DFT results

Compound  Space group  System  Theory  Remark  Result  lab value
Ga4AlAs4Sb  Imm2  -2.4% uniaxial strain along [001]  PBE0  -  calculated bandgap energy 1.3 eV  -
Ba3O9SnTi2  P4/mmm  under 16 GPa pressure  DFT-HSE06  -  calculated bandgap energy 3.4 eV  -
lead(II) bromide  -  atomically thin sheet, in-plane εxx = εyy = +4.8%  DFT-PBEsol  -  calculated lowest direct bandgap 3.069 eV  -
CN2TaW2  P3m1  -  DFT-PBEsol  -  ρ0 × λ (∥ c) 16.10 10⁻¹⁶ Ω m²  -
GaIn5Li6  P3m1  -  r2SCAN+D3(BJ)  -  DOS within ~0.4 eV of EF 0.145 states/eV per atom  -
IrMo  R-3m  +4.5% (0001) biaxial strain  PBE+SOC  -  calculated bandgap energy 0.0 eV  unstrained IrMo (Pmma): band gap = 0 eV (a metal, no gap)
Au2InNi  Pmmm  -  DFT-PBE  without LO-TO splitting  highest Γ-point phonon frequency 181 cm-1  -
perovskite ETO  Pm-3m  under 9 GPa pressure  DFT-PBEsol  -  V/N 11 Å³ per atom  EuTiO3 (Pm-3m) at ambient pressure: volume = 11.91 Å³/atom (diffraction)
ordered HfS1.5Se0.5  P3m1  +2.25% shear, axes [0001] and [11-20]  DFT-r2SCAN  -  calculated bandgap energy 0.9 eV  -
CuPt-ordered In0.5Ga0.5As  -  +1% strain applied along the [0001] axis  SevenNet-0+D3(BJ) (machine-learned potential)  -  strain energy per atom 0.555 meV atom⁻¹; uniaxial normal stress (compression negative) 0.712 GPa  -
HfWTi2O8  Cmm2  -  DFT-PBEsol  -  heat of formation -2.9 eV per atom  -
ordered MgSn0.5Si0.5N2  Pc  -  MACE-MPA-0 (machine-learned potential)  -  G_VRH 70.63 GPa; Hill-averaged Young's modulus 181.1 GPa; νH 0.282; longitudinal wave speed cL in a polycrystal 7.506 km/s; aggregate shear-wave velocity VS 4.134 km/s; elastic-constant Debye temperature TD 589.0 K  -